When Rh4S3OCl4 (#156) is calculated with HSE06, the calculated band gap is 2.21 eV.
When Sr2AgGa (Amm2) is calculated with MACE-MPA-0 (machine-learned potential) (remark: doubtful: it relaxed to a cell whose proportions differ from the given one's by over 8%), the incompressibility is 24 GPa.
We ran EAM (force field) on Al2CuPt3 (#156) (remark: doubtful: it relaxed to a cell whose proportions differ from the given one's by over 8%; without LO-TO splitting) and found that its highest-frequency Γ mode without LO–TO splitting is 271 cm⁻¹.
We ran PET-OMAD-S (machine-learned potential) on kesterite CuLi2PS4 and found that its modulus of rigidity (Hill average) is 18.02 GPa, its isotropic Young's modulus in the Voigt–Reuss–Hill (VRH) scheme is 47.91 GPa, its c11 is 65.25 GPa, its c12 is 32.00 GPa, its c13 is 42.09 GPa and its c33 is 59.16 GPa.
When Mg2Hg2SSe3 (P3m1) is calculated with PET-OMAD-S (machine-learned potential), the softest optical mode frequency at q = 0 (negative if unstable) is 18.63 cm⁻¹.
We ran r²SCAN on Be (#194) (+5.4% shear strain between [0001] and [11-20]) and found that its average DOS within approximately ±0.2 eV of the Fermi level is 0.067 states/eV per atom, its unscreened plasma energy averaged over polarisation directions is 6.005 eV, its directionally averaged resistivity–mean free path product is 18.39 10⁻¹⁶ Ω m², its strain energy per atom is 12.98 meV/atom and its shearing stress (τ) is 9.606 GPa.
We ran GGA-PBEsol on ordered Mg0.75Hg0.25Se (#215) and found that its incompressibility is 48 GPa.
We ran GGA-PBEsol on MgLuNO (#123) (remark: without LO-TO splitting) and found that its highest-frequency Γ mode without LO–TO splitting is 519 cm⁻¹.
When Ni2Zr2Ca (#139) (on the lattice of CaZr2Ir2) is calculated with HSE06, the calculated band gap is 0.00 eV.
When NiTiGe (#62) (-1.5% biaxial strain in the (001) plane) is calculated with AM05, the average volume per atom is 13.3 Å³/atom.
We ran PET-OMat-S (machine-learned potential) on YScInN3 (I4mm) and found that its softest optical mode frequency at q = 0 (negative if unstable) is 99.71 cm⁻¹.
When ordered W0.375Mo0.625 (#5) (on the lattice of Ta3Mo5) is calculated with GGA-PBEsol, the electron-phonon coupling parameter is 0.374 and the 300 K electron mean free path is 12.89 nm.
We ran LDA on Zn2Cd6SSe7 (#156) (+4.5% biaxial strain in the (0001) plane) and found that its strain energy per atom is 28.94 meV/atom and its half-trace of the in-plane stress tensor (compression negative) is 3.894 GPa.
We ran HSE06 on AlAgSe2 (#156) (-0.75% uniaxial strain along [1-100]) and found that its calculated band gap is 1.84 eV. When unstrained AlAgSe2 (I-42d) is measured, the band gap is 2.55 eV.
We ran mTASK on CaSrPCl (#156) and found that its calculated smallest valence-to-conduction band gap at the same k-point is 3.692 eV.
When D022 Ni3V (#139) (+1.5% biaxial strain in the (001) plane) is calculated with AM05, the average DOS within approximately ±0.2 eV of the Fermi level is 0.644 states/eV per atom, the average v_F is 2.742 10⁵ m/s, the strain energy per atom is 5.569 meV/atom and the half-trace of the in-plane stress tensor (compression negative) is 4.995 GPa.
When Li2ThBr2I4 (C2/m) is calculated with DD-r2SCANH+SOC, the calculated smallest valence-to-conduction band gap at the same k-point is 5.263 eV.
When Sc2PBi (#194) (at 2 GPa) is calculated with r²SCAN, the softest optical mode frequency at q = 0 (negative if unstable) is 60.43 cm⁻¹.
When Mg5CaSe6 (#8) is calculated with r²SCAN, the average volume per atom is 27.7 Å³/atom.
We ran AK13 on ordered Hf0.75Ti0.25O2 (#12) (-2.4% biaxial strain in the (001) plane) and found that its average ε_∞ is 4.779 and its directionally averaged long-wavelength refractive index is 2.186.
We ran PET-OMAD-S (machine-learned potential) on Nb4Ge3Sn (Pm) and found that its average volume per atom is 18.6 Å³/atom.
When half-Heusler CoTiSb (+0.8% biaxial strain in the (001) plane) is calculated with LDA, the strain energy per atom is 1.712 meV/atom and the half-trace of the in-plane stress tensor (compression negative) is 2.625 GPa.
When Y2SbTe (#160) is calculated with r²SCAN, the ρ(300 K) is 63.1 uOhm cm.
We ran HSE06 on GaPO4 (F-43m) and found that its calculated band gap is 6.45 eV. Measurements on GaPO4 (P3121) find a band gap of 7.1 eV.